Simulation summary

LDA gives MgCa3Li8F16 in P4/nmm (compare: mixture) a V0 (LDA) of 9.58 Å³ per atom and a formation energy in the local density approximation of -3.547 eV/atom. LDA gives Ti2B2O in P-6m2 (compare: mixture) a V0 (LDA) of 8.67 Å³ per atom and a formation energy in the local density approximation of -1.813 eV/atom. LDA gives AlLiS4 in P2_1/c (compare: mixture) a V0 (LDA) of 15.95 Å³ per atom and a formation energy in the local density approximation of -0.868 eV/atom. LDA gives dipotassium pentaselenide (K2Se5) in Cmcm (compare: mixture) a V0 (LDA) of 26.08 Å³ per atom and a formation energy in the local density approximation of -0.616 eV/atom. LDA gives Cu3Zr3Sb4 in I-43d (compare: mixture) a V0 (LDA) of 18.77 Å³ per atom, a formation energy in the local density approximation of -0.329 eV/atom and a LDA max. site moment of 0.00 μB. LDA gives Mg6Ni16P7 in Fm-3m (compare: mixture) a V0 (LDA) of 11.31 Å³ per atom and a formation energy in the local density approximation of -0.624 eV/atom. LDA gives barium silicide (BaSi2) in P6/mmm (compare: structure) a V0 (LDA) of 23.66 Å³ per atom and a formation energy in the local density approximation of -0.437 eV/atom. Experimentally, it has a volume of 26.87 Å³/atom (diffraction). Experimentally, BaSi2 (Pnma) has a formation enthalpy of -36.6 kcal/mol (298 K). LDA predicts that ReO3-type calcium zirconium hexafluoride (compare: mixture) has a V0 (LDA) of 18.49 Å³ per atom and a formation energy in the local density approximation of -4.028 eV/atom. LDA gives Ga2Mg2Lu in I4/mmm (compare: mixture) a V0 (LDA) of 19.42 Å³ per atom and a formation energy in the local density approximation of -0.323 eV/atom. LDA gives Mo5NiGe2 in I4/mcm (compare: mixture) a V0 (LDA) of 14.02 Å³ per atom and a formation energy in the local density approximation of -0.152 eV/atom. LDA gives Cu2Li3SbO6 in C2/m (compare: mixture) a V0 (LDA) of 9.28 Å³ per atom, a formation energy in the local density approximation of -1.618 eV/atom and a LDA max. site moment of 0.54 μB.